r²SCAN run on SnS (tin(II) sulfide) in Pnma (remark: doubtful: it relaxed to a cell whose proportions differ from the given one's by over 8%) finished: B_0 = 26 GPa [experiment: bulk modulus 36.6 GPa (synchrotron powder XRD under pressure)]
HSE06@PBE run on NaCl-type sodium hydride, -2.25% biaxial (001) strain at constant perpendicular cell length finished: calculated smallest valence-to-conduction band gap at the same k-point = 5.925 eV
WC run on GeS (germanium monosulfide), two-dimensional structure, biaxial strain ε_∥ = +2.4% finished: CBM depth below vacuum = 3.52 eV
r²SCAN run on gamma titanium aluminide finished: volume = 16.1 A^3/atom
PBEsol run on Li3N in P6/mmm, -0.5% biaxial strain in the (0001) plane finished: volume = 10.8 A^3/atom [experiment: unstrained Li3N (P6/mmm): volume 11.36 Å³/atom (diffraction)]
PBEsol run on NaLiCl2 in Amm2 finished: effective mass of electrons = 0.44 m_0
PBE run on Fe12P7Zr2 in P-6 finished: volume = 11.6 A^3/atom [experiment: volume 12.00 Å³/atom (diffraction)]
revPBE run on HfZrO4 (HZO) in P2_1 finished: effective mass of electrons = 1.52 m_0
PBEsol run on Ag2AlCu in I-4m2 finished: volume = 14.9 A^3/atom
PBEsol run on HfSe2 (hafnium diselenide) in Pa-3 (remark: doubtful: it includes the strain energy of another functional's geometry) finished: energy difference ΔE with respect to the octahedral 1T phase = 302.6 meV per atom
PBE run on Cu2InO4Sc in P-3m1 finished: ρ = 5.352 g/cm³, mean nearest-neighbour (NN) spacing = 1.922 angstrom, unit-cell edge length a = 3.299 angstrom, lattice parameter c = 11.55 angstrom, mean Sc-site bond distance (CN = 6) = 2.149 angstrom
MACE-MPA-0 (machine-learned potential) run on Pt2Ru2GeSi3 in Pm finished: enthalpy of formation = -0.59 eV per atom
PBEsol run on wurtzite ZnS in P63mc, +1.5% biaxial strain in the (10-10) plane finished: direction-averaged hole mass m_h (harmonic mean) = 0.437 m_0, strain energy = 3.420 meV per atom, mean in-plane stress σ_∥ (positive = tensile) = 2.053 GPa [experiment: unstrained ZnS (P63mc): hole mass 0.49 m_e (in the basal plane, top)]
PBEsol run on ZnSiN2 (zinc silicon nitride) in R-3m finished: volume = 8.5 A^3/atom
GFN1-xTB (tight binding) run on Ti3CN2 in P-3m1, +1% biaxial strain in the (0001) plane finished: strain energy = 2.660 meV per atom, mean in-plane stress σ_∥ (positive = tensile) = 4.236 GPa
PET-OMAD-S (machine-learned potential) run on Ag5Al2Cd in Pmm2 (remark: without LO-TO splitting) finished: highest-frequency Γ mode without LO–TO splitting = 241 cm-1
PET-OMAD-S (machine-learned potential) run on Rb2NaAgTi2O6 in C2, +6.75% shear strain between [001] and [010] finished: strain energy = 4.951 meV per atom, shear stress = 1.732 GPa
LDA run on antifluorite K2Se in Fm-3m, -1.5% biaxial strain in the (001) plane finished: volume = 34.2 A^3/atom [experiment: unstrained K2Se (Fm-3m): volume 37.69 Å³/atom (diffraction)]
PBEsol run on CdBiS2Cl in Pnma, -3% biaxial strain in the (100) plane finished: volume = 22.7 A^3/atom [experiment: unstrained CdBiS2Cl (Pnma): volume 23.76 Å³/atom (293 K, diffraction)]
r²SCAN run on B2CrTa2 in P4/mbm finished: volume = 11.3 A^3/atom
PET-OMat-S+D3(BJ) (machine-learned potential) run on GdO3Y in P3m1, uniaxial strain ε = +2% along [1-100] finished: strain energy = 1.084 meV per atom, axial stress under uniaxial loading (tensile positive) = 1.207 GPa
PBE run on Mg2O5Zn3 in R-3m finished: effective mass of electrons = 0.25 m_0
r2SCAN+rVV10 run on h-BN in P63/mmc finished: calculated smallest valence-to-conduction band gap at the same k-point = 4.149 eV [experiment: BN (hexagonal (layered), P63/mmc): smallest direct gap 6.42 eV (film, 300 K, photocurrent excitation spectroscopy)]
PBE run on HfZrGeSiO8 in I-4, -1.6% biaxial strain in the (001) plane finished: unit-cell edge length a = 4.759 angstrom, lattice parameter c = 10.80 angstrom, ρ = 6.768 g/cm³, mean nearest-neighbour (NN) spacing = 1.785 angstrom, shortest center-to-vertex distance in the O coordination polyhedron = 1.663 angstrom, d_max from O to its first coordination shell = 1.774 angstrom
rev-vdW-DF2 run on NbW3S8 in Cm, -3% uniaxial strain along [010], other dimensions held finished: N(E) within ~0.4 eV of E_F = 0.328 states/eV per atom, strain energy = 12.80 meV per atom, axial stress under uniaxial loading (tensile positive) = -7.607 GPa
r2SCAN+rVV10 run on Co3GeNb3Si2Sn in Pm, uniaxial strain ε = +2% along [100] (remark: doubtful: the cells may differ in a second way, such as a distortion that only some of them made, so their differences needn't come from the stated change) finished: N(E) within ~0.2 eV of E_F = 0.794 states/eV per atom
PBEsol run on CaCu5-type lanthanum pentanickel in P6/mmm finished: volume = 13.7 A^3/atom [experiment: volume 14.46 Å³/atom (diffraction)]
PBEsol run on β-tridymite SiO2 in P63/mmc, -1% uniaxial strain along [1-100] finished: average Poisson strain = 0.334 %
PBEsol run on Ca2CuO2Cl2 in I4/mmm, +2.4% shear strain between [110] and [001] finished: mean nearest-neighbour (NN) spacing = 2.303 angstrom, shortest center-to-vertex distance in the Ca coordination polyhedron = 2.458 angstrom, d_max from Ca to its first coordination shell = 2.481 angstrom
revTPSS run on Cl2Cu2Mg3O4 in I4/mmm, at 3 GPa finished: N(E) within ~0.4 eV of E_F = 0.143 states/eV per atom
PBE+D3(BJ) run on NbO2 in R3m finished: calculated VBM–CBM gap = 0.00 eV [experiment: NbO2 (I41/a): band gap 0.88 eV]
PBEsol run on CoNiPt in Imm2, +2% biaxial (001) strain at constant perpendicular cell length finished: N(E) within ~0.2 eV of E_F = 1.063 states/eV per atom, Fermi velocity averaged over the Fermi surface = 2.972 10⁵ m/s, spin polarization P close to the Fermi level = -65.66 %, largest atomic spin magnetic moment = 1.916 μB